Crystal & Space group & Case & Theory & Mean atomic volume [Å3/atom] & experimental value \\
\hline
BaPbZr2O6 & I-42m & - & DFT (PBEsol) & 14.2 & - \\
In5P2As2Sb & I-4m2 & - & DFT (PBEsol) & 28.2 & - \\
B1 ScN & - & -1.2% [110] uniaxial strain & AM05 & 11.1 & unstrained ScN (Fm-3m): volume = 11.39 Å³/atom (diffraction) \\
WRu3 & R-3m & - & DFT (PBEsol) & 14.2 & - \\
α-HFeO2 & - & +1% [100] uniaxial strain & DFT (PBE) & 8.9 & unstrained HFeO2 (Pnma): volume = 8.63 Å³/atom (273 K, diffraction) \\
beta-InSe & - & at 1 GPa & PBE+D3(BJ) & 28.3 & - \\
LaGe2TaO8 & I-4m2 & - & DFT (PBEsol) & 12.6 & - \\
FeSi-type CoSi & - & (001)-plane biaxial strain: +0.5% & GFN1-xTB (tight binding) & 11.6 & - \\
TaNbN2 & Pmm2 & (001)-plane biaxial strain: +1% & DFT (PBEsol) & 10.8 & - \\
8H-SiC & P63mc & -1.5% uniaxial strain along [11-20] & GFN1-xTB (tight binding) & 11.2 & unstrained SiC (8-layer polytype, P63mc): volume = 10.34 Å³/atom (diffraction) \\
In2TeS & R-3m & at 0.5 GPa & DFT (PBE) & 26.6 & - \\
cubic PbZrO3 & - & - & MACE-MPA-0 (machine-learned potential) & 14.9 & PbZrO3 (Pbam): volume = 14.25 Å³/atom (300 K, diffraction) \\